Simulation summary

1. Sr3GaNbO7 (I4mm, No. 107): PBE (remark: doubtful: it includes the strain energy of another functional's geometry) energy of formation -2.75 eV per atom
2. TaSnSe4, sheet: LDA work function 5.70 eV
3. Cs2HfPAs (Immm): SevenNet-l3i5 (machine-learned potential) (remark: doubtful: it relaxed to a cell whose proportions differ from the given one's by over 8%) energy of formation -0.34 eV per atom
4. MgCd3Zn3Se7 (R3m, No. 160), +1.5% biaxial strain in the (0001) plane: PET-OMat-S (machine-learned potential) volume 27.3 Å³ per atom
5. Ga2AsCl (Pmn21), +2% biaxial strain in the (001) plane: PET-MAD-S 1.6 (machine-learned potential) volume 27.2 Å³ per atom
6. TiWCN (R3m), at 6 GPa: WC volume 9.8 Å³ per atom
7. Ba2CrSeO6 (Fm-3m): r²SCAN net moment 0.37 μB per atom
8. In2AlN3 (Cmc21, No. 36), at 10 GPa: SevenNet-0 (machine-learned potential) volume 13.2 Å³ per atom
9. ordered AlAs0.25Sb0.75 (R3m, No. 160), +3% biaxial strain in the (0001) plane: PBE0 calculated smallest direct gap 1.340 eV
10. ReRu (P3m1, No. 156), +3% biaxial strain in the (0001) plane, other dimensions held: PBEsol mean distance to the nearest neighbour 2.686 Å, shortest distance from Re to its first shell of neighbours 2.659 Å, longest distance from Re to its first shell of neighbours 2.807 Å
11. PbHgS2 (P3m1, No. 156): LDA volume 28.5 Å³ per atom
12. ZnSnPSb (I212121), on the lattice of ZnSnPAs: MACE-MPA-0+D3(BJ) (machine-learned potential) bulk modulus 93 GPa
13. VReS2Te2 (P-6m2, No. 187): PBE+D3(BJ) energy of formation -0.42 eV per atom
14. ordered MgS0.5Se0.5 (P3m1, No. 156): PBEsol density 2.731 g/cm³, mean distance to the nearest neighbour 2.477 Å, lattice constant a 4.119 Å, lattice constant c 6.605 Å, mean distance from the Mg site to its 4 nearest neighbours 2.509 Å
15. PtNi3Ge2Si2 (Pm, No. 6): r²SCAN density of states within about 0.4 eV of the Fermi level 0.291 states/eV per atom
16. MoSSe (P63mc, No. 186), +1.6% biaxial strain in the (0001) plane: MACE-MPA-0+D3(BJ) (machine-learned potential) (remark: without LO-TO splitting) top optical phonon 423 cm⁻¹ [measured: MoSSe (Janus 2H-type monolayer, P3m1): highest zone-centre phonon = 441 cm⁻¹ (monolayer, 298 K, Raman)]
17. Ge3SSeTe (P3m1, No. 156): PBEsol elastic Debye temperature 266.4 K
18. Sr2TiN2F2 (I4/mmm, No. 139), at 10 GPa: r²SCAN (remark: doubtful) mean electron mass 0.19 electron masses
19. Zn3InAlO6 (R3m, No. 160), +0.75% uniaxial strain along [11-20]: SevenNet-0 (machine-learned potential) energy relative to the unstrained cell 0.266 meV/atom, uniaxial stress, positive in tension 0.951 GPa
20. La2FeScO6 (P4/mmm, No. 123): vdW-DF-C09 net moment 0.24 μB per atom
21. rutile CrO2, +1% uniaxial strain along [001]: SevenNet-0 (machine-learned potential) volume 10.1 Å³ per atom [measured: unstrained CrO2 (P42/mnm): volume = 9.50 Å³/atom (diffraction)]
22. zinc-blende ZnS, +0.8% uniaxial strain along [001]: PET-OMAD-S (machine-learned potential) volume 19.3 Å³ per atom [measured: unstrained ZnS (F-43m): volume = 19.78 Å³/atom (diffraction)]
23. wurtzite ZnSe (P63mc, No. 186): PBE+U volume 23.6 Å³ per atom [measured: volume = 22.39 Å³/atom (diffraction)]
24. TlAs (Pm-3m, No. 221): r²SCAN density of states within about 0.2 eV of the Fermi level 0.628 states/eV per atom
25. CuAlCl2Br2 (Cm, No. 8), -1% uniaxial strain along [010]: LDA (remark: doubtful) hole mass (harmonic mean over directions) 2.159 m_e
26. TiTaNbCo9 (P4mm, No. 99), +2% biaxial strain in the (001) plane: PBE volume 12.0 Å³ per atom
27. ordered Sc0.5In0.5N (R-3m, No. 166), -2.4% biaxial strain in the (0001) plane: PBE mean electronic relative permittivity 8.745
28. Sr2IrNiO6 (I4/m): r2SCAN+rVV10 net moment 0.50 μB per atom
29. GeSiO4 (Cmmm), +1% uniaxial strain along [001]: PET-OMat-S (machine-learned potential) volume 8.9 Å³ per atom
30. NaCu3O2 (R-3m, No. 166), at 2.5 GPa: PBE+D3(BJ) volume 14.0 Å³ per atom
31. tetragonal ZnF2: PBEsol calculated band gap 3.44 eV [measured: band gap = 7.0 eV]
32. ScTaP2Cl2 (R-3m, No. 166), on the lattice of GdTaP2Cl2: PBE calculated band gap 0.00 eV